Crystal & Symmetry & expt. & Functional & Result \\
\hline
YCd$_{4}$O(BO$_{3}$)$_{3}$ & Cm & - & PBE0 & lattice constant a 7.925 Å; lattice constant b 15.761 Å; lattice constant c 3.493 Å; cell angle β 100.15 degrees \\
tephroite (Mn$_{2}$SiO$_{4}$) & - & a = 10.6, b = 6.258, c = 4.903 Å (diffraction, on the paper's own axes) & HSEsol & lattice constant a 10.483 Å; lattice constant b 6.205 Å; lattice constant c 4.857 Å \\
Nb$_{2}$C & Pnma & - & LDA & lattice constant a 10.807 Å; lattice constant b 3.057 Å; lattice constant c 4.918 Å \\
mixed-valence perovskite CsAuI$_{3}$ & - & a = 8.285, c = 12.085 Å (tetragonal distorted perovskite, single crystal, 298 K, single-crystal X-ray diffraction) & r²SCAN & lattice constant a 8.358 Å; lattice constant c 12.255 Å \\
HfGeO$_{4}$ & I4$_{1}$/a & a = 4.862, c = 10.497 Å & BEEF-vdW & lattice constant a 4.905 Å; lattice constant c 10.667 Å \\
Cs$_{2}$HgSn$_{3}$S$_{8}$ & P2$_{1}$2$_{1}$2$_{1}$ & a = 7.667, b = 12.341, c = 17.901 Å (293 K, diffraction, on the paper's own axes) & vdW-DF-cx & lattice constant a 7.647 Å; lattice constant b 12.132 Å; lattice constant c 17.959 Å \\
Hf$_{3}$Ge$_{2}$ & P4/mbm & a = 7.06, c = 3.72 Å (U3Si2 type) & PBE+D3 & lattice constant a 7.096 Å; lattice constant c 3.665 Å \\
SbSBr & Pnma & a = 8.2, b = 3.95, c = 9.7 Å (diffraction, on the paper's own axes) & OFR2 & lattice constant a 8.307 Å; lattice constant b 3.926 Å; lattice constant c 9.888 Å \\
NbAu$_{2}$ & P6/mmm & a = 4.61, c = 2.72 Å (diffraction) & HSE06 & lattice constant a 4.659 Å; lattice constant c 2.723 Å \\
CsMnBr3 & P63/mmc & a = 7.618 Å (CsNiCl3 type) & PBE+U & lattice constant a 7.852 Å; lattice constant c 6.665 Å \\
delafossite CuCrO$_{2}$ & - & a = 2.967, c = 17.021 Å (mcconnellite, powder, microwave fired, XRD) & r2SCAN+U & lattice constant a 2.972 Å; lattice constant c 17.095 Å \\
cotunnite-type SnCl$_{2}$ & Pnma & a = 7.793, b = 4.43, c = 9.207 Å (diffraction, on the paper's own axes) & optB86b-vdW & lattice constant a 7.712 Å; lattice constant b 4.375 Å; lattice constant c 9.203 Å \\
La3Ni & Pnma & - & r²SCAN & lattice constant a 7.104 Å; lattice constant b 10.273 Å; lattice constant c 6.686 Å \\
tolbachite (CuCl$_{2}$) & - & a = 6.799, b = 3.294, c = 6.772 Å (monoclinic layered, 2.55 K, neutron powder diffraction, on the paper's own axes) & r²SCAN & lattice constant a 6.964 Å; lattice constant b 3.293 Å; lattice constant c 6.842 Å; cell angle β 119.36 degrees \\
La$_{5}$Ge$_{3}$ & P6$_{3}$/mcm & a = 8.941, c = 6.878 Å & GGA-PBEsol & lattice constant a 8.920 Å; lattice constant c 6.756 Å \\
orthoferrite SmFeO3 & Pnma & a = 5.599 Å (301 K, synchrotron powder XRD, on the paper's own axes) & revTPSS & lattice constant a 5.654 Å; lattice constant b 7.678 Å; lattice constant c 5.357 Å \\
Na$_{3}$Li(SO$_{4}$)$_{2}$·6H$_{2}$O & R3c & a = 8.44, c = 30.19 Å & B3LYP & lattice constant a 8.515 Å; lattice constant c 30.492 Å \\
FeAl2O4 & Fd-3m & a = 8.152 Å (cubic, XRD database card) & optB88-vdW & lattice constant a 8.185 Å \\
antifluorite Mg$_{2}$Si & - & a = 6.4 Å (CaF2 type) & HSE06 & lattice constant a 6.333 Å \\
Ba$_{2}$GdInTe$_{5}$ & Cmc2$_{1}$ & a = 4.501 Å (153 K, X-ray diffraction, on the paper's own axes) & BEEF-vdW & lattice constant a 4.634 Å; lattice constant b 20.729 Å; lattice constant c 14.448 Å \\
B1 LaP & - & a = 6.025 Å (NaCl type) & HSE06+D3 & lattice constant a 5.957 Å \\
RuIn$_{3}$ & P4$_{2}$/mnm & a = 7.003, c = 7.247 Å (diffraction) & PBE0 & lattice constant a 7.005 Å; lattice constant c 7.266 Å \\
chalcopyrite LiGaTe$_{2}$ & - & a = 6.338, c = 11.701 Å (chalcopyrite, 300 K, powder XRD) & BLYP & lattice constant a 6.513 Å; lattice constant c 12.317 Å \\
tetragonal Na$_{3}$PS$_{4}$ & P$\bar{4}$2$_{1}$c & a = 6.959, c = 7.083 Å (300 K, diffraction) & HSE06+D3 & lattice constant a 6.761 Å; lattice constant c 6.899 Å \\